First-principles data

crystal & symmetry & case & method & remark & result & experimental value \\
\hline
SrCa2O3 & P-3m1 & - & DFT-LDA & - & directionally averaged hole effective mass (harmonic mean) 0.821 m0; Hill shear modulus 78.23 GPa; isotropic Young's modulus in the Voigt–Reuss–Hill (VRH) scheme 192.3 GPa; elastic stiffness constant C$_{11}$ 216.0 GPa; elastic stiffness constant C$_{12}$ 66.11 GPa & - \\
GaPdMg & - & (10$\bar{1}$0)-oriented film, about 8 Å thick (on the ordered crystal's own axes), with Al for the outermost Ga & HISS & - & electron work function 4.3 eV & - \\
orthorhombic ordered Sc$_{2}$PSe$_{0.25}$S$_{0.75}$ & #42 & - & r2SCAN meta-GGA & - & mass density 3.671 g/cm^3; average nearest-neighbor distance 2.599 Å; lattice parameter a 7.484 Å; unit-cell parameter b 10.57 Å; c-axis lattice parameter 15.06 Å; average distance from Se to its 6 nearest neighbors 2.740 Å & - \\
monoclinic InPt$_{5}$(100) surface & #12 & 9.2 Å film & r2SCAN+SOC & - & electronic density of states near the Fermi level (within about 0.2 eV) 1.025 states/eV per atom & - \\
Mg6Ir2Ag & P-3m1 & (11-20) surface, 6.8 Å film & DFT-LDA & - & electronic density of states near the Fermi level (within about 0.2 eV) 0.459 states/eV per atom & - \\
ZrSnSe4 & Cmc21 & sheet, 2 layers & HSE06+D3(BJ) & - & electron affinity χ 4.0 eV & - \\
Th2S2SeH2 & R-3m & - & r2SCAN+D3(BJ) & - & theoretical minimum direct energy gap 3.043 eV & - \\
zircon-type yttrium orthovanadate & - & - & r2SCAN meta-GGA & - & mean atomic volume 13 Å³/atom & volume = 13.28 Å³/atom (diffraction) \\
orthorhombic CdPb$_{2}$Te$_{3}$(001) surface & #71 & 6.6 Å film & HSE06 hybrid DFT & - & electron affinity χ 4.1 eV & - \\
orthorhombic Cu$_{2}$BeSiSe$_{4}$ & #38 & - & PET-OMAD-S (machine-learned potential) & - & mean atomic volume 19 Å³/atom & - \\
TaMoS3Se & P3m1 & - & r2SCAN+D3(BJ) & - & lattice parameter a 3.279 Å; c-axis lattice parameter 24.90 Å & - \\
TiAgIn & P63/mmc & (11-20) surface, 9.3 Å film & r2SCAN meta-GGA & - & surface energy per unit area 1.2 J m-2 & - \\
hexagonal Ga$_{3}$Nb$_{3}$Ti$_{7}$Sb$_{3}$ & #189 & Pb substitutional on Sb (Pb$_{Sb}$), 1 in 6 & HSE06 hybrid DFT & - & electronic density of states near the Fermi level (within about 0.4 eV) 0.572 states/eV per atom & - \\
cubic IrSrSi(001) surface & #198 & 12.9 Å film & HSE06 hybrid DFT & - & electronic density of states near the Fermi level (within about 0.2 eV) 0.387 states/eV per atom & - \\
Sr2Ca3Bi2O2 & P-4m2 & - & r2SCAN meta-GGA & - & ΔH$_{f}$ -2.0 eV/atom & - \\
tetragonal ReUO$_{6}$ & #123 & - & HSE06 hybrid DFT & - & theoretical band gap 0.0 eV & - \\
rhombohedral Bi$_{2}$AuPt(11$\bar{2}$0) surface & #166 & 8.0 Å film & PET-OMAD-S (machine-learned potential) & - & surface energy per unit area 0.6 J m-2 & - \\
monoclinic ZnCd$_{2}$PbSe$_{4}$(010) surface & #8 & 10.6 Å film & HSE06 hybrid DFT & - & surface energy per unit area 0.1 J m-2 & - \\
tin sesquioxide (Sn$_{2}$O$_{3}$) & - & ultrathin sheet & r2SCAN meta-GGA & - & ionization energy 5.6 eV & - \\
C40 TiSi2 & P6222 & (11-20) surface, 6.2 Å film & r2SCAN meta-GGA & - & electronic density of states near the Fermi level (within about 0.2 eV) 0.640 states/eV per atom & - \\
trigonal MgBaAsH(11$\bar{2}$0) surface & #156 & 9.0 Å film & r2SCAN+D3(BJ) & doubtful: it includes the strain energy of another functional's geometry & surface energy per unit area 0.9 J m-2 & - \\
ScAsS & P4/nmm & (100) surface, 9.1 Å film & r2SCAN+D3(BJ)-ATM & - & electron work function 5.0 eV & - \\
FeCo2Pt3Ni2 & P4mm & (110) surface, 7.6 Å film & r2SCAN meta-GGA & - & electronic density of states near the Fermi level (within about 0.2 eV) 0.850 states/eV per atom; spin polarisation near the Fermi level -52.36 %; highest spin moment of any atom 3.278 Bohr magnetons & - \\
orthorhombic silver copper sulfide (AgCuS) & #62 & (100) slab, 4.0 Å film & HSE06 hybrid DFT & - & theoretical minimum direct energy gap 0.393 eV & bulk AgCuS (room-temperature orthorhombic (beta), Cmc21): band gap = 0.9 eV (optical diffuse reflectance) \\